Within rev-vdW-DF2, Sc2IrPd (P4/mmm) is found to have an average volume per atom of 17.1 Å³/atom. Within r²SCAN-L, Cu2GeS2Te (Imm2) (+1% uniaxial strain along [010]) is found to have an average volume per atom of 21.2 Å³/atom. Ti₂ZrS₄Se₂ (P3m1) was studied in DFT-LDA, where its average volume per atom equals 19.3 Å³/atom. ZrPtGa (P6₃/mmc) (+0.75% uniaxial strain along [11-20]) was studied in r²SCAN+SOC, where its average volume per atom equals 17.2 Å³/atom. Within GGA-PBEsol, BaSrHgAs₂ (Cmc2₁) is found to have an average volume per atom of 29.3 Å³/atom. Hg3STe2 (Imm2) was studied in DFT-LDA, where its average volume per atom equals 30.4 Å³/atom. Within PET-OMAD-S (machine-learned potential), NaLuO₂ (R3m) is found to have an average volume per atom of 13.0 Å³/atom. Within r²SCAN, LuScTe (P4/nmm) is found to have an average volume per atom of 23.9 Å³/atom. Within r²SCAN, Li2HgSnSeTe3 (Cm) (+0.8% uniaxial strain along [010]) is found to have an average volume per atom of 31.3 Å³/atom. ordered Hf₀.₅Ti₀.₅Zn (P4mm) was studied in r²SCAN, where its average volume per atom equals 16.7 Å³/atom. Within GGA-PBEsol, ZnPd₂Al₄ (Cmmm) is found to have an average volume per atom of 15.4 Å³/atom. Within HSE, In2Al3As2Sb3 (R3m) is found to have an average volume per atom of 28.9 Å³/atom. Within r²SCAN, YAu₄ (I4/mmm) is found to have an average volume per atom of 20.3 Å³/atom. Within PBEsol+D3(BJ), Ga3P2As (P3m1) (+1.5% biaxial strain in the (0001) plane) is found to have an average volume per atom of 21.3 Å³/atom. Within SevenNet-l3i5 (machine-learned potential), ordered In₀.₅Ga₀.₅P (Cmmm) is found to have an average volume per atom of 25.0 Å³/atom. Within GGA-PBEsol, La₆As₂SbBi₃ (C2/m) (at 3 GPa) is found to have an average volume per atom of 31.1 Å³/atom. Within DFT-LDA, C₃IN (P2₁/m) (at 1.5 GPa) is found to have an average volume per atom of 17.5 Å³/atom. Within HSE, Mg₃PtAl₃Ge₂ (P6̄2m) is found to have an average volume per atom of 17.6 Å³/atom. TiSnTeSSe₂ (P1) was studied in r²SCAN, where its average volume per atom equals 31.6 Å³/atom. Within GGA-PBEsol, RhIn₂ (P4/mmm) is found to have an average volume per atom of 20.7 Å³/atom. Within rev-vdW-DF2, TaNbMn2 (P4/mmm) is found to have an average volume per atom of 14.1 Å³/atom. Within HISS, Li₅CdCu₄ (Cmmm) is found to have an average volume per atom of 15.0 Å³/atom. TiNiCuAl (F4̄3m) was studied in HSE, where its average volume per atom equals 13.0 Å³/atom. In₄Bi (P3̄m1) was studied in r²SCAN, where its average volume per atom equals 27.8 Å³/atom. ordered In₀.₄Ga₀.₄Al₀.₂Sb (Imm2) was studied in r²SCAN, where its average volume per atom equals 31.4 Å³/atom. Within PET-OMAD-S+D3(BJ) (machine-learned potential), MgI₂ (P6₃mc) is found to have an average volume per atom of 31.0 Å³/atom. Experiment gives MgI2 (P-3m1) a volume of 34.18 Å³/atom (150 K, diffraction). InGa₄N₂As₃ (R3m) (at 3 GPa) was studied in r²SCAN, where its average volume per atom equals 18.3 Å³/atom. Within HSE06+D3, CdI2-type SiS₂ (P3̄m1) (+1% uniaxial strain along [11-20]) is found to have an average volume per atom of 18.4 Å³/atom. In experiments on unstrained SiS2 (I-42d), the volume is 21.34 Å³/atom (diffraction). Within GGA-PBEsol, Mg₆S₂Te₃Se (P1) is found to have an average volume per atom of 28.1 Å³/atom. Within HSE, Ni4AgSb (C2/m) is found to have an average volume per atom of 13.0 Å³/atom. Pb5Si7 (P3m1) was studied in r²SCAN, where its average volume per atom equals 28.2 Å³/atom. Within PET-OMat-S (machine-learned potential), Co3PdGeSi3 (R3) is found to have an average volume per atom of 12.1 Å³/atom.